Crystal	Space group	System	Theory	Remark	Result	experiment
Ba3Cu2O5S2Sc2	#139	-2.25% uniaxial strain along [001], other dimensions held	PBEsol+U	-	calculated direct band gap 2.241 eV	unstrained Ba3Cu2O5S2Sc2 (I4/mmm): band gap = 3.24 eV (powder, diffuse reflectance)
β-O2Se	-	+1.6% biaxial strain in the (001) plane, other dimensions held	HSE06+D3(BJ)	without LO-TO splitting	highest phonon wavenumber at q = 0 (without LO–TO splitting) 967 cm-1	-
NiPtSb2	#164	-	r2SCAN	-	E_form -0.35 eV per atom	-
C2SiTi	#160	-	PBEsol	-	elastic stiffness constant C33 385.9 GPa; elastic stiffness constant C44 19.02 GPa; isotropic Poisson ratio (VRH) 0.360	-